* CuInSnO4 (Pmc21), at 5 gigapascals: r²SCAN D(E) averaged from about 0.4 eV below to about 0.4 eV above EF 0.174 states/eV per atom
* PbZnO2 (P4/nmm): r²SCAN calculated E_gap 0.69 eV
* Ag5AuSn2 (Pm), in the Ag5CuSn2 lattice: r²SCAN D(E) averaged from about 0.2 eV below to about 0.2 eV above EF 0.251 states/eV per atom
* ordered Ge0.75Si0.25O2 (Cmmm): r²SCAN calculated direct band gap 3.107 eV
* BiRuO3 (R3c): SevenNet-l3i5 (machine-learned potential) min. optical phonon freq. at Γ (imag. as negative) 80.08 1/cm
* InGaAlP3 (P3m1), (0001) plane strained biaxially by +2%: PBEsol mean atomic volume 22.6 Å³/atom
* NbMoN2 (P-3m1): WC mean atomic volume 10.3 Å³/atom
* ordered HgSe0.4Te0.6 (R3m), +3% biaxial strain parallel to (001), zero out-of-plane strain: PBE (remark: without LO-TO splitting) highest-frequency Γ mode without LO–TO splitting 141 1/cm
* MoSSe (P-3m1), uniaxially strained by +3% along [0001]: GFN1-xTB (tight binding) (remark: doubtful: it relaxed to a cell whose proportions differ from the given one's by over 8%) mean atomic volume 19.6 Å³/atom
* SiO2 (C2): PBE0@PBE calculated E_gap 8.31 eV; vs lab value: SiO2 (quartz, P3121): band gap 9.0 eV (approximate)
* CdZnW2O8 (P2), uniaxially strained by +3% along [010]: CHGNet 0.3.0 (machine-learned potential) strain energy per atom 2.358 meV/atom, axial stress under uniaxial loading (tensile positive) 1.902 GPa
* B2 ZnLa: rev-vdW-DF2 D(E) averaged from about 0.2 eV below to about 0.2 eV above EF 1.049 states/eV per atom, mean Fermi speed 4.156 10⁵ m/s
* InNbO4 (Cmmm): PBEsol min. optical phonon freq. at Γ (imag. as negative) -88.82 1/cm
* ordered TiSi0.5Ge0.5 (Pmma), (010) plane strained biaxially by +1%: PBEsol mean atomic volume 17.0 Å³/atom
* Cd2Ge2N3Cl3 (R3): r²SCAN hole effective mass (harmonic mean over directions) 0.962 m₀
* TaNbSe5 (I4mm): PBEsol mean atomic volume 38.8 Å³/atom
* KLaAu4O8 (I-4): PBE+D3 average electron effective mass 1.70 m₀
* WN (P63/mmc): PBE B0 365 GPa; vs lab value: WN (P-6m2): bulk modulus 342 GPa (powder, hydrostatic volume compression)
* rutile HfO2: LDA calculated E_gap 3.70 eV; vs lab value: HfO2 (monoclinic, P21/c): band gap 5.8 eV
* Nb3Si5C4Ge4 (Pm): PET-OMat-S (machine-learned potential) E_f 0.17 eV per atom
* Ca4AsNbS8 (C2/m): PET-MAD-S 1.6 (machine-learned potential) E_f -1.50 eV per atom
* RuNiAl2 (P4/mmm): PBEsol mean atomic volume 12.5 Å³/atom
* Hf3NbTi2N6 (C2/m): PBEsol mean atomic volume 10.6 Å³/atom
* Ba3CdTa2O9 (P-3m1): HSE06@PBE calculated direct band gap 5.412 eV